DFT results

tetragonal calcium hafnium titanium oxide (Ca2HfTiO6) in I4/m, No. 87, under an applied pressure of 1.5 GPa by GGA-PBEsol (remark: doubtful) => mean electron mass 1.04 electron masses
monoclinic lanthanum yttrium copper oxide (La2YCu3O6) in C2/m, No. 12, +3% (001) biaxial strain by r²SCAN (remark: doubtful) => hole mass (harmonic mean over directions) 1.932 m_e
NbPd2 in Immm by MS-PBEl => volume 15.4 Å³ per atom
DyAgCu4 in F-43m, +1% biaxial strain in the (111) plane by HSE (remark: doubtful: the cells may be in different spin or electronic states, so their differences needn't come from the stated change) => density of states within about 0.2 eV of the Fermi level 0.395 states/eV per atom, spin polarisation near the Fermi level -24.12 %, largest spin moment on one atom 5.105 μB
orthorhombic C2HCl5 in Pnma, No. 62, under an applied pressure of 2 GPa by rVV10 => hole mass (harmonic mean over directions) 2.376 m_e
Cs2ZrClBr5 in I4mm by GGA-PBEsol => lowest optical phonon at the zone centre (negative if imaginary) 25.89 cm⁻¹
orthorhombic rubidium silver hafnium selenide (Rb2Ag2HfSe4) in C222, No. 21 by GGA-PBEsol (remark: doubtful) => hole mass (harmonic mean over directions) 0.964 m_e
rhombohedral magnesium tin mercury sulfide (Mg2SnHg2S5) in R3m, No. 160, under an applied pressure of 4 GPa by r²SCAN => density of states within about 0.2 eV of the Fermi level 0.142 states/eV per atom
trigonal PbGe3C2 in P3m1, No. 156 by MVS => density of states within about 0.2 eV of the Fermi level 0.115 states/eV per atom
orthorhombic FeCuNi3 intermetallic in Imm2, No. 44 by GGA-PBEsol => density of states within about 0.2 eV of the Fermi level 0.976 states/eV per atom, spin polarisation near the Fermi level -60.65 %, largest spin moment on one atom 2.659 μB
tetragonal lanthanum tin selenide (La4SnSe3) in I4/mmm, No. 139, uniaxial strain ∥ [110]: -1.5% by r²SCAN => lattice constant a 6.224 Å, lattice constant c 12.49 Å, density 6.256 g/cm³, mean distance to the nearest neighbour 3.099 Å, shortest distance from La to its first shell of neighbours 3.077 Å, longest distance from La to its first shell of neighbours 3.168 Å
HfPdCu in I4mm by r²SCAN => elastic Debye temperature 301.5 K
orthorhombic Hf3Zr2TiCu6 intermetallic in Cmm2, No. 35 by r²SCAN => density of states within about 0.4 eV of the Fermi level 0.536 states/eV per atom
orthorhombic barium calcium titanium oxide (BaCaTi2O6) in Pmm2, No. 25, +2.4% (100) biaxial strain by HSE => longest distance from Ca to its first shell of neighbours 3.002 Å
monoclinic GaB5N3P3 in Cm, No. 8 by TM => calculated band gap 0.00 eV
tetragonal Fe2Rh5Pd intermetallic in I4/mmm, No. 139 by r²SCAN => density of states within about 0.4 eV of the Fermi level 1.000 states/eV per atom, largest spin moment on one atom 3.350 μB
cubic Re3Ir intermetallic in Pm-3m, No. 221, +1% (001) biaxial strain by r²SCAN => volume 14.7 Å³ per atom
Pt2Ni3Al5 in C2/m, +1.5% biaxial strain in the (001) plane by MGGAC => density of states within about 0.2 eV of the Fermi level 0.368 states/eV per atom
Ni2PtAl3 in P3m1, +1% biaxial strain in the (10-10) plane by HLE17 => density of states within about 0.2 eV of the Fermi level 0.436 states/eV per atom
triclinic SeS in P1, No. 1, +3% (001) biaxial strain by HSE06+D3 => calculated smallest direct gap 3.175 eV, energy relative to the unstrained cell 1.531 meV/atom, mean in-plane stress, positive in tension 0.299 GPa
Ti2Sn in P63/mmc, +2.4% shear strain between [1-100] and [0001] by PET-MAD-S 1.6 (machine-learned potential) => energy relative to the unstrained cell 1.820 meV/atom, shear stress 1.313 GPa
B2 MgY by HSE12+SOC => volume 27.7 Å³ per atom [expt.: volume 27.65 Å³/atom (diffraction)]
monoclinic Cd2SnSe3S in Cc, No. 9 by r²SCAN => volume 28.8 Å³ per atom
CdHg4Te5 in I-4 by Stillinger-Weber (force field) => shear modulus (Hill average) 15.43 GPa, Young's modulus (Hill average) 41.28 GPa, elastic constant C11 60.36 GPa, elastic constant C12 32.11 GPa, elastic constant C13 34.63 GPa, elastic constant C33 57.82 GPa [expt.: Hg0.8Cd0.2Te (alloy, F-43m): Young's modulus 48.1 GPa (single crystal, (111) face, Bridgman-grown)]